Simulation summary

* Hf6Ga2Ge in P4/mmm: r2SCAN-L (remark: doubtful: it includes the strain energy of another functional's geometry) formation energy 0.14 eV/atom
* BeAu2SiTe4 in No. 121: PBEsol formation energy -0.03 eV/atom
* Ag3Sn in No. 194: optB88-vdW formation energy 0.01 eV/atom; vs lab value: Ag3Sn (Pmmn): formation enthalpy -18.76 kJ/mol (298.15 K, solid-state EMF at 327-427 K)
* Ba3GeAlSn2 in Imm2: PBEsol formation energy -0.62 eV/atom
* SrPtAl2 in No. 11: HSE06 formation energy -0.90 eV/atom
* PtCo3Ag3Cu in No. 115: PBEsol formation energy 0.29 eV/atom
* Cd2Hg2Se3Te in No. 160: PET-OMat-S (machine-learned potential) formation energy -0.39 eV/atom
* YZrPt2 in No. 123: MS2 (remark: doubtful: it includes the strain energy of another functional's geometry) formation energy -1.03 eV/atom
* SrCaFeGeO6 in No. 129: WC (remark: doubtful: it includes the strain energy of another functional's geometry) formation energy -2.18 eV/atom
* YZrSbO6 in No. 163: MACE-MPA-0 (machine-learned potential) formation energy -2.82 eV/atom
* AgCrTe2 in Cm: N12 (remark: not the ground state; doubtful: it includes the strain energy of another functional's geometry) formation energy 0.00 eV/atom
* Fe5Ir in No. 123: RPA@PBEsol (remark: doubtful: it includes the strain energy of another functional's geometry) formation energy -0.02 eV/atom
* La2MgN3 in No. 71: HSE06 formation energy -0.79 eV/atom
* Ag2HgSiSe4 in I-42m: HSE06 (remark: doubtful: it includes the strain energy of another functional's geometry) formation energy -0.36 eV/atom
* PdAl2F5 in No. 123: PBEsol formation energy -1.12 eV/atom
* YLuAu2In4 in Amm2: MACE-MPA-0 (machine-learned potential) formation energy -0.49 eV/atom